Calculated properties

crystal, space group, system, theory, formation energy from the elements [eV per atom], measured
Ca3Cr2O7, "Cmc21, #36", -, DFT-r2SCAN, -2.77, -
Mn2Pd7Sn3, "I4/mmm, #139", -, DFT-r2SCAN, -0.51, -
AgHg2GaS4, "I-4, #82", no spin, r²SCAN+rVV10, -0.40, -
double perovskite La2CoIrO6, -, -, DFT-HSE06, -2.35, -
In8Te3Se16S, I4/m, -, r²SCAN+rVV10, -0.45, -
BiScSe3, "R3m, #160", -, vdW-DF3-opt2, -1.03, -
NaGaSi2O6, "C2/c, #15", -, DFT-HSE06, -2.56, -
thorium titanate, "C2/m, #12", -, r²SCAN+U, -3.63, "formation enthalpy -3097 kJ/mol, or -3.566 eV/atom (298 K, oxide melt drop solution calorimetry)"
argyrodite-type Ag7TaS6, "Pc, #7", -, r²SCANh, -0.41, -
Na2Al2Si3O10, C2, -, DFT-r2SCAN, -2.94, Na2Al2Si3O10 (phase not stated): formation enthalpy -1242 kcal/mol (298 K)
Ac3N2, Fddd, -, r²SCAN+D4, -1.04, -
TiTa63N64, "Fm-3m, #225", -, DFT-r2SCAN, -1.01, -